Simulation summary

| formula | space group | system | method | result | observed |
|---|---|---|---|---|---|
| HfAl2 | No. 227 | - | DFT (r2SCAN) | density 7.52 g/cm³; energy above competing phases -47 meV/atom; cohesive energy 5.02 eV/atom; states at Fermi level 0.23 per eV per atom | HfAl2 (P63/mmc): density 7.532 g/cm³ (X-ray) |
| chalcopyrite CdSnP2 | I-42d | (103) surface | DFT (r2SCAN) | surface energy 0.73 J/m2 | - |
| ThO2 | Fm-3m | - | r²SCAN+U | computed band gap 4.91 eV | band gap 5.4 eV (fluorite (cubic), single crystal, spectroscopic ellipsometry) |
| Sr3Ir2O8 | No. 174 | - | DFT (r2SCAN) | bulk modulus 108 GPa | - |